{"compound": "YAlN2", "space_group": "P3m1", "system": "+2% biaxial strain in the (0001) plane", "method": "GW (G₀W₀@PBEsol)", "calculated smallest direct gap [eV]": 3.011}
{"compound": "GaP", "system": "+1.5% (001) biaxial strain", "method": "DFT (PBEsol)", "density [g/cm³]": 4.090, "mean distance to the nearest neighbour [Å]": 2.368, "shortest distance from P to its first shell of neighbours [Å]": 2.368, "longest distance from P to its first shell of neighbours [Å]": 2.368, "strain normal to the (001) plane [%]": -1.352, "experiment": "unstrained GaP (cubic -43m, F-43m): density = 4130 kg/m³"}
{"compound": "Sc6InSnC2", "space_group": "Fm-3m, #225", "method": "DFT (PBEsol)", "density [g/cm³]": 4.825, "mean distance to the nearest neighbour [Å]": 2.433, "lattice constant a [Å]": 8.987, "mean distance from In to its 12 nearest neighbours [Å]": 3.178, "mean distance from Sn to its 12 nearest neighbours [Å]": 3.178}
{"compound": "rock-salt TiC", "method": "DFT (PBEsol)", "Poisson's ratio (Hill average)": 0.217, "longitudinal speed of sound in a polycrystal [km/s]": 10.16, "transverse speed of sound in a polycrystal [km/s]": 6.108, "elastic Debye temperature [K]": 937.0, "experiment": "Poisson's ratio = 0.181 (ceramic), longitudinal speed of sound = 10.12 km/s (ceramic, ultrasonic pulse-echo), transverse speed of sound = 6.1 km/s (ceramic, 96% dense, pulse-echo ultrasonic), Debye temperature = 845 K (calorimetric, per gram-atom of alloy, low-temperature heat capacity)"}
{"compound": "B2AsSb", "space_group": "P-4m2, #115", "method": "HSE06@PBE", "calculated band gap [eV]": 1.4}
{"compound": "RbLaSe2", "space_group": "R-3m", "method": "DFT (PBEsol)", "volume [Å³/atom]": 33, "experiment": "volume = 33.60 Å³/atom (153 K, diffraction)"}
{"compound": "HfWC", "space_group": "P3m1, #156", "method": "PET-OMat-S (machine-learned potential)", "remark": "without LO-TO splitting", "top optical phonon [cm-1]": 636}
{"compound": "β-PdCu", "system": "+2.4% (001) biaxial strain", "method": "DFT (PBEsol)", "volume [Å³/atom]": 13, "experiment": "unstrained PdCu (Pm-3m): volume = 13.34 Å³/atom (diffraction)"}
{"compound": "TaWMoAl", "space_group": "F-43m", "method": "DFT-LDA", "energy of formation [eV/atom]": 0.1}
{"compound": "antifluorite Rb2Te", "space_group": "Fm-3m, #225", "system": "-3% uniaxial strain parallel to [001]", "method": "PET-OMAD-S (machine-learned potential)", "energy relative to the unstrained cell [meV/atom]": 2.269, "uniaxial stress, positive in tension [GPa]": -0.449}
{"compound": "C15 YIr2", "method": "PET-MAD-S 1.6 (machine-learned potential)", "volume [Å³/atom]": 18, "experiment": "volume = 17.58 Å³/atom (diffraction)"}
{"compound": "LiF", "system": "+0.5% uniaxial strain parallel to [001]", "method": "GW (G₀W₀@PBE)", "calculated smallest direct gap [eV]": 13.49, "experiment": "unstrained LiF (rock salt, Fm-3m): band gap = 13.7 eV (mostly low-temperature values)"}
{"compound": "VNbCB", "space_group": "P3m1, #156", "method": "AM05", "density of states within about 0.2 eV of the Fermi level [states/eV per atom]": 0.453, "mean Fermi velocity [10⁵ m/s]": 5.336}
{"compound": "HfTaC2", "space_group": "P4/mmm, #123", "system": "superlattice with 1/1 periodicity", "method": "DFT (r2SCAN)", "resistivity from phonons at 300 K (in the basal plane) [μΩ cm]": 20.43, "resistivity from phonons at 300 K (along c) [μΩ cm]": 14.44, "electron-phonon coupling constant λ": 0.663, "electrons' mean free path at 300 K [nm]": 6.053}
{"compound": "HfZr2N3", "space_group": "I4/mmm, #139", "method": "DFT (PBEsol)", "density of states within about 0.2 eV of the Fermi level [states/eV per atom]": 0.307, "shear modulus (Hill average) [GPa]": 164.1, "Young's modulus (Hill average) [GPa]": 410.4, "elastic constant C11 [GPa]": 484.4, "elastic constant C12 [GPa]": 227.1, "elastic constant C13 [GPa]": 110.9}
{"compound": "nickeline (NiAs)", "space_group": "P6_3/mmc, #194", "system": "+1.5% uniaxial strain parallel to [0001]", "method": "DFT (PBEsol)", "lowest optical phonon at the zone centre (negative if imaginary) [cm⁻¹]": 121.2}
{"compound": "KF", "space_group": "Fm-3m, #225", "system": "pressure: 15 GPa", "method": "DFT (PBEsol)", "shear modulus (Hill average) [GPa]": 23.35, "Young's modulus (Hill average) [GPa]": 65.00, "elastic constant C11 [GPa]": 226.0, "elastic constant C12 [GPa]": 37.34, "elastic constant C44 [GPa]": 4.04, "experiment": "KF (Fm-3m) at ambient pressure: Young's modulus = 41 GPa, C44 = 12.5 GPa (single crystal, 300 K); KF (NaCl structure, Fm-3m) at ambient pressure: shear modulus = 16.7 GPa (polycrystal, 298 K, Voigt-Reuss-Hill average of single-crystal constants, from single-crystal elastic constants); KF (cubic, Fm-3m) at ambient pressure: C12 = 15.2 GPa (single crystal, 295 K); KF (rock salt, Fm-3m) at ambient pressure: C11 = 65.8 GPa (single crystal)"}
{"compound": "AlCu", "space_group": "P6_3/mmc, #194", "method": "PET-OMAD-S (machine-learned potential)", "energy of formation [eV/atom]": 0.0, "experiment": "AlCu (C2/m): formation enthalpy = -9.5 kcal/mol (298 K)"}
{"compound": "Cd4Te3Se", "space_group": "P-43m, #215", "method": "DFT (PBE)", "volume [Å³/atom]": 35}
{"compound": "zinc-blende CdTe", "space_group": "F-43m", "system": "-1% biaxial strain in the (001) plane", "method": "DFT-LDA", "volume [Å³/atom]": 32, "experiment": "unstrained CdTe (F-43m): volume = 34.01 Å³/atom (diffraction)"}
{"compound": "Pt2Ga3", "space_group": "P-3m1, #164", "method": "DFT (r2SCAN)", "resistivity times mean free path, ρλ (along c) [10⁻¹⁶ Ω m²]": 25.34}
{"compound": "zinc-blende ZnSe", "space_group": "F-43m", "system": "+2% biaxial strain in the (111) plane", "method": "PET-OMat-S+D3(BJ) (machine-learned potential)", "remark": "without LO-TO splitting", "top optical phonon [cm-1]": 204, "experiment": "unstrained ZnSe (zinc blende, F-43m): highest zone-centre phonon = 205 cm⁻¹ (powder, 300 K, Raman scattering)"}
{"compound": "GaN", "system": "-1.5% (0001) biaxial strain", "method": "DFT (PBEsol)", "elastic constant C33 [GPa]": 415.9, "elastic constant C44 [GPa]": 88.39, "energy relative to the unstrained cell [meV/atom]": 7.978, "Poisson's ratio (Hill average)": 0.280, "longitudinal speed of sound in a polycrystal [km/s]": 7.508, "transverse speed of sound in a polycrystal [km/s]": 4.151, "experiment": "unstrained GaN (P63mc): C33 = 400 GPa (298 K), Poisson's ratio = 0.183 (298 K), longitudinal speed of sound = 7.8 km/s (from the single-crystal elastic constants), transverse speed of sound = 4.444 km/s (single crystal, average of measured single-crystal elastic constants); unstrained GaN (wurtzite, P63mc): C44 = 101 GPa"}
{"compound": "AuBaAs", "space_group": "P-6m2, #187", "method": "DFT-LDA", "volume [Å³/atom]": 26}
{"compound": "LaOs2Si2", "space_group": "I4/mmm, #139", "method": "DFT (PBEsol)", "volume [Å³/atom]": 18}
{"compound": "NbAs2", "space_group": "C2/m, #12", "method": "PET-OMAD-S (machine-learned potential)", "shear modulus (Hill average) [GPa]": 74.23, "Young's modulus (Hill average) [GPa]": 185.5, "Poisson's ratio (Hill average)": 0.250, "longitudinal speed of sound in a polycrystal [km/s]": 5.424, "transverse speed of sound in a polycrystal [km/s]": 3.133, "elastic Debye temperature [K]": 396.8}
{"compound": "SnSi3", "space_group": "R3m", "method": "DFT-LDA", "volume [Å³/atom]": 23}
{"compound": "VZr2N3", "space_group": "I4/mmm", "method": "DFT (PBEsol)", "remark": "not the ground state", "Drude plasma energy (along c) [eV]": 3.269, "resistivity times mean free path, ρλ (mean over directions) [10⁻¹⁶ Ω m²]": 8.155, "resistivity times mean free path, ρλ (in the basal plane) [10⁻¹⁶ Ω m²]": 6.058, "resistivity times mean free path, ρλ (along c) [10⁻¹⁶ Ω m²]": 26.51, "Poisson's ratio (Hill average)": 0.260, "longitudinal speed of sound in a polycrystal [km/s]": 7.938}
{"compound": "Sc2Al", "space_group": "P6_3/mmc, #194", "method": "DFT (r2SCAN)", "density of states within about 0.2 eV of the Fermi level [states/eV per atom]": 1.151}
{"compound": "PbAl2C2", "space_group": "P-3m1", "method": "DFT (PBE)", "density of states within about 0.2 eV of the Fermi level [states/eV per atom]": 0.237}
{"compound": "otavite (CdCO3)", "space_group": "R-3c", "system": "at 3 GPa", "method": "PBE0@PBE", "calculated band gap [eV]": 5.6}
{"compound": "α-Ti", "space_group": "P63/mmc", "system": "-1.6% biaxial strain in the (0001) plane", "method": "DFT (PBEsol)", "phonon-limited resistivity at 300 K [μΩ cm]": 45, "experiment": "unstrained Ti (α hcp, P63/mmc): resistivity = 42 μΩ cm"}